CoPd intermetallic (space group #164)
functional: r2SCAN
remark: the magnetic order is undecided
total magnetic moment per atom: 1.14 μB/atom
experiment: CoPd (alloy, Fm-3m): saturation moment per atom = 1.165 μB (magnetic induction)